DFT results

Na2LiBi in P63/mmc by hybrid DFT (HSE06) -> calculated band gap 0.50 eV
La₂RuGe in No. 38 by HISS -> calculated band gap 0.00 eV
TiGaAl₂ in No. 139, lattice parameters set to ZrGaAl₂ values by hybrid DFT (HSE06) -> calculated band gap 0.00 eV
Al2CoRh3Ni2 in Fmmm by N12 -> calculated band gap 0.00 eV
VRhSb in No. 216, at a pressure of 2.5 GPa by hybrid DFT (HSE06) -> calculated band gap 0.00 eV
Ti₂Pt₂GeSi in No. 160, (0001) plane strained biaxially by -3%, remaining dimensions unchanged by DFT (r2SCAN) -> calculated band gap 1.03 eV
Ca₂Mg₃Pd₂ in No. 12 by mBEEF -> calculated band gap 0.00 eV
ordered Mg₀.₅Zn₀.₅O in No. 160, at a pressure of 2.5 GPa by hybrid DFT (HSE06) -> calculated band gap 3.45 eV [lab value: Mg0.5Zn0.5O (alloy): band gap = 4.5 eV (film, metastable solid solution)]
GaAlB₂Sb₄ in No. 38 by hybrid DFT (HSE06) -> calculated band gap 0.47 eV
Ni₅Al₃ in No. 65, +2% biaxial strain parallel to (100) by optB88-vdW -> calculated band gap 0.00 eV
rocksalt cadmium sulphide, +4.5% strain along the [001] axis, no transverse cell relaxation by hybrid DFT (HSE06) -> calculated band gap 1.04 eV [lab value: unstrained CdS (phase not stated): band gap = 2.5 eV (macroscopic crystal)]
RbNaCdTe₂ in No. 119 by DFT (r2SCAN) -> calculated band gap 1.56 eV
K₄H₃F in No. 139, at a pressure of 6 GPa by HLE17 -> calculated band gap 5.44 eV
CaSn₂ in No. 164, uniaxial [112̄0] strain of +4.5% by optPBE-vdW -> calculated band gap 0.00 eV
iron disilicide in No. 69 by hybrid DFT (HSE06) -> calculated band gap 0.00 eV [lab value: FeSi2 (Cmce): band gap = 0.88 eV (thermal gap extrapolated to 0 K, intrinsic range, resistivity vs temperature)]
3R-molybdenum diselenide, uniaxial [11̄00] strain of +1.5% by DD-RSH-CAM -> calculated band gap 1.42 eV [lab value: MoSe2 (R3m): optical gap = 1.54 eV (nanostructure, 1 layer, photoluminescence)]